DFT results

IrRuO4 (P2_1/c) (superlattice, 1/1 stacking) was studied in MS-PBEl, where its calculated bandgap equals 0.00 eV.

ordered Ti2Al0.5Ga0.5O (P-6m2) (superlattice, 1/1 stacking) was studied in HSE06 hybrid DFT, where its calculated bandgap equals 0.00 eV.

Within TM, Cs2HfF4Br2 (C2/m) is found to have a calculated bandgap of 5.02 eV.

KInSb (C2/m) was studied in WC (remark: doubtful: the gap is so narrow that the bands may be crossed or inverted), where its calculated bandgap equals 0.08 eV.

Within DFT (PBEsol), KAgBr2 (Pmmm) (superlattice, 3/3 stacking) is found to have a calculated bandgap of 1.43 eV.

Within r2SCAN meta-GGA, ordered Mg0.75Zn0.25Se0.25S0.25Te0.5 (Pmm2) (superlattice, 1/1 stacking) is found to have a calculated bandgap of 2.01 eV.

ordered Zr2Te0.5Se0.5 (C2/m) was studied in r2SCAN meta-GGA, where its calculated bandgap equals 0.00 eV.

Within DFT (PBEsol), FeNiCo6Al4 (Pmmm) (superlattice, 2/2 stacking) is found to have a calculated bandgap of 0.00 eV.

Within DFT (PBEsol), BaGaBi (P3m1) is found to have a calculated bandgap of 0.23 eV.

ordered Si0.5Ge0.5S2 (P2_1) was studied in DFT-LDA, where its calculated bandgap equals 2.48 eV.

Within revPBE0, ordered Sn0.125Ge0.125Si0.75 (I-4) (superlattice, 3/3 stacking) is found to have a calculated bandgap of 1.67 eV.

Within HSE06 hybrid DFT, Ca3MgN (Pm-3m) is found to have a calculated bandgap of 0.00 eV.

Pd2AuZn (P4/mmm) was studied in HSE06 hybrid DFT, where its calculated bandgap equals 0.00 eV.

CaMgPN3 (Cm) (superlattice, 1/1 stacking) was studied in RS-DDH, where its calculated bandgap equals 4.58 eV.

NbMoC2 (P6_3/mmc) was studied in PBEsol+DMFT, where its calculated bandgap equals 0.00 eV.

Ca4Pt4ZnCd (Pmmn) (2 + 2 superlattice) was studied in r2SCAN meta-GGA, where its calculated bandgap equals 0.00 eV.

ordered ScHf0.5Ti0.5RuCo (P4mm) (superlattice, 1/1 stacking) was studied in AM05, where its calculated bandgap equals 0.00 eV.

ordered IrSnSe0.5S0.5 (Pc) (superlattice, 2/2 stacking) was studied in evGW@r2SCAN, where its calculated bandgap equals 1.16 eV.

Within HSE06 hybrid DFT, Cd2Mg4S2Te3Se (Cm) is found to have a calculated bandgap of 1.90 eV.

Within HSE12s, CdInSbSe (R3m) is found to have a calculated bandgap of 0.46 eV.

TaCoMo (Imma) (1 + 1 superlattice) was studied in HSE06 hybrid DFT, where its calculated bandgap equals 0.00 eV.

Within MVS, α-MnSe (Fm-3m) (remark: not the ground state) is found to have a calculated bandgap of 0.23 eV. As measured, it has a band gap of 2.5 eV (NaCl type).

Within mBJ, GaP (P4_2/mnm) is found to have a calculated bandgap of 2.05 eV. In the lab, GaP (phase not stated) shows a band gap of 2.24 eV (indirect, fundamental absorption edge).

Within MN15-L, CuAl (Pm-3m) is found to have a calculated bandgap of 0.00 eV. When CuAl (C2/m) is measured, the band gap is 0 eV (metallic, no gap).

HfFe4Zn (F-43m) was studied in v2-sregTM, where its calculated bandgap equals 0.00 eV.

RuTe2 (Pa-3) was studied in HSE06 hybrid DFT, where its calculated bandgap equals 0.75 eV. Measurements on it find a band gap of 0.39 eV (single crystal, optical absorption).

Pd4CoNi (P4/nmm) was studied in PBEsol+DMFT, where its calculated bandgap equals 0.00 eV.

SnSiO4 (Cmmm) was studied in DD-RSH-CAM, where its calculated bandgap equals 5.74 eV.

CoNi4Ir7 (Cmmm) was studied in r2SCAN meta-GGA, where its calculated bandgap equals 0.00 eV.

ordered ReAl0.5Ga0.5Si (P4mm) (superlattice, 1/1 stacking) was studied in revPBE0, where its calculated bandgap equals 1.60 eV.

Na2ZnFeF6 (C2/m) (superlattice, 1/1 stacking) was studied in HSE06 hybrid DFT, where its calculated bandgap equals 3.14 eV.

Within HISS, Mn2FeIr2CoGa2 (P-4m2) is found to have a calculated bandgap of 0.00 eV.